DFT results

(11-20)-oriented YLuO3 surface in No. 156, slab thickness = 3.6 Å by GGA-PBEsol → CBM depth below vacuum 1.9 eV
(10-10)-oriented AlInO3 surface in No. 194, slab thickness = 8.5 Å by r²SCAN → CBM depth below vacuum 3.9 eV
2H-WTe2 in No. 194, 2D form, number of layers: 2 by rev-vdW-DF2 → CBM depth below vacuum 3.8 eV
(11-20)-oriented LiInAsCl surface in No. 160, slab thickness = 8.4 Å by GGA-PBEsol → CBM depth below vacuum 3.6 eV
(100)-oriented GeSiN2O surface in No. 4, slab thickness = 9.6 Å by HSE06@PBE → CBM depth below vacuum 3.3 eV
(010)-oriented SnGeO4 surface in No. 14, slab thickness = 9.4 Å by GGA-PBEsol → CBM depth below vacuum 6.5 eV
(11-20)-oriented hexagonal CdTe surface, slab thickness = 11.5 Å by optB88-vdW → CBM depth below vacuum 4.1 eV; vs measured: CdTe (F-43m): electron affinity = 4.28 eV
Bi3SbSeTe5 in No. 8, 2D form, number of layers: 3 by optB88-vdW (remark: doubtful) → CBM depth below vacuum 4.4 eV